Calculated properties

According to GGA-PBEsol, Ge3N8Si3 (P-6, #174) (+1.5% biaxial strain in the (0001) plane) has an a of 7.951 Å, a length of lattice vector c of 2.976 Å, a ρ of 4.221 g cm⁻³, an average distance from each atom to its closest neighbor of 1.778 Å, a minimum first-shell coordination distance d_min of Ge of 1.830 Å and a d_max from Ge to its first coordination shell of 1.874 Å. At the GGA-PBEsol level, AlC2V (P3m1, #156) shows an a of 3.350 Å, a length of lattice vector c of 12.94 Å, a ρ of 4.037 g cm⁻³ and an average distance from each atom to its closest neighbor of 1.965 Å. According to GGA-PBE, CSi (P3m1, #156) has an a of 3.094 Å, a length of lattice vector c of 12.66 Å, a ρ of 3.171 g cm⁻³, an average distance from each atom to its closest neighbor of 1.895 Å and a minimum nearest-neighbour distance for Si of 1.894 Å. As measured, CSi (α (hexagonal), P63mc) has a density of 3.21 g/cm³. According to GGA-PBE, MgPb4SSe4 (I4mm) has an a of 4.312 Å, a length of lattice vector c of 30.18 Å, a ρ of 7.107 g cm⁻³ and an average distance from each atom to its closest neighbor of 2.856 Å. According to PBE+D3(BJ), Sb2Se3 (Pnma, #62) (+1% uniaxial strain along [010]) has an a of 11.64 Å, a unit-cell edge length b of 4.027 Å, a length of lattice vector c of 11.28 Å, a ρ of 6.032 g cm⁻³, an average distance from each atom to its closest neighbor of 2.693 Å and a minimum first-shell coordination distance d_min of Se of 2.640 Å. Experiment gives Sb2Se3 (Pnma) a = 11.77, b = 3.962, c = 11.62 Å (diffraction, on the paper's own axes). Experiment gives unstrained Sb2Se3 (Pnma) a density of 5.81 g/cm³ (300 K). According to r2SCAN meta-GGA, AsGa3P2 (P3m1, #156) has an a of 3.905 Å, a length of lattice vector c of 9.566 Å, a ρ of 4.549 g cm⁻³ and an average distance from each atom to its closest neighbor of 2.373 Å. At the GGA-PBE level, GeSi3 (P2/m, #10) (-0.5% uniaxial strain along [100]) shows an a of 6.412 Å, a unit-cell edge length b of 3.911 Å, a length of lattice vector c of 6.755 Å, a ρ of 3.075 g cm⁻³, an average distance from each atom to its closest neighbor of 2.376 Å and a minimum first-shell coordination distance d_min of Si of 2.342 Å. At the r2SCAN meta-GGA level, tetragonal Al3Zr (at 2 GPa) shows an a of 3.976 Å, a length of lattice vector c of 17.11 Å, a ρ of 4.229 g cm⁻³, an average distance from each atom to its closest neighbor of 2.812 Å, a minimum first-shell coordination distance d_min of Al of 2.811 Å and a d_max from Al to its first coordination shell of 2.998 Å. Experiment gives Al3Zr (tetragonal, I4/mmm) at ambient pressure a density of 4.1 g/cm³. Experiment gives Al3Zr (Al3Zr type (D0_23), I4/mmm) at ambient pressure a = 4.01, c = 17.29 Å. According to GGA-PBE, Al2AsP (R3m, #160) has an a of 3.971 Å, a length of lattice vector c of 19.46 Å, a ρ of 2.995 g cm⁻³, an average distance from each atom to its closest neighbor of 2.410 Å, a minimum first-shell coordination distance d_min of Al of 2.386 Å and a d_max from Al to its first coordination shell of 2.478 Å. At the GGA-PBEsol level, Co7Cu3 (Amm2) (+2% uniaxial strain along [010]) shows an a of 3.995 Å, a unit-cell edge length b of 2.503 Å, a length of lattice vector c of 21.46 Å, a ρ of 9.333 g cm⁻³, an average distance from each atom to its closest neighbor of 2.442 Å and a minimum first-shell coordination distance d_min of Co of 2.416 Å. At the GGA-PBEsol level, a 2D slab of MoS3Se3W2 (+1.2% uniaxial strain in its plane, at right angles to a shortest lattice vector) shows an a of 3.200 Å, a unit-cell edge length b of 16.83 Å, an average distance from each atom to its closest neighbor of 2.437 Å, a distance between the outermost atomic planes of 3.408 Å, a minimum first-shell coordination distance d_min of W of 2.391 Å and a d_max from W to its first coordination shell of 2.541 Å. According to r2SCAN meta-GGA, VCuO4 (Imma) (+2% uniaxial strain along [001]) has an a of 5.605 Å, a unit-cell edge length b of 6.129 Å, a length of lattice vector c of 7.687 Å, a ρ of 4.490 g cm⁻³, an average distance from each atom to its closest neighbor of 1.756 Å and a minimum first-shell coordination distance d_min of V of 1.672 Å. At the PBE+D3(BJ) level, W2S3Se (P3m1) shows an a of 3.184 Å, a length of lattice vector c of 12.29 Å, a ρ of 8.352 g cm⁻³ and an average distance from each atom to its closest neighbor of 2.430 Å. At the GGA-PBE level, δ′-NTi2 (-1.5% biaxial strain in the (001) plane) shows an a of 4.086 Å, a length of lattice vector c of 8.951 Å, a ρ of 4.877 g cm⁻³, an average distance from each atom to its closest neighbor of 2.051 Å, a minimum first-shell coordination distance d_min of N of 2.051 Å and a d_max from N to its first coordination shell of 2.064 Å. In the lab, unstrained NTi2 (P42/mnm) shows a density of 4.913 g/cm³ (X-ray density). In the lab, unstrained NTi2 (δ', I41/amd) shows a = 4.14, c = 8.805 Å (298 K, nominal composition, outside single-phase range). According to GGA-PBEsol, SnSiO4 (C2) (-0.8% uniaxial strain along [010]) has an a of 5.263 Å, a unit-cell edge length b of 9.236 Å, a length of lattice vector c of 8.932 Å, a ρ of 3.225 g cm⁻³, an average distance from each atom to its closest neighbor of 1.700 Å and a minimum first-shell coordination distance d_min of Sn of 1.916 Å. According to GGA-PBEsol, GaN8Sc5Y2 (P4/mmm, #123) has an a of 4.588 Å, a length of lattice vector c of 8.996 Å, a ρ of 5.124 g cm⁻³ and an average distance from each atom to its closest neighbor of 2.213 Å.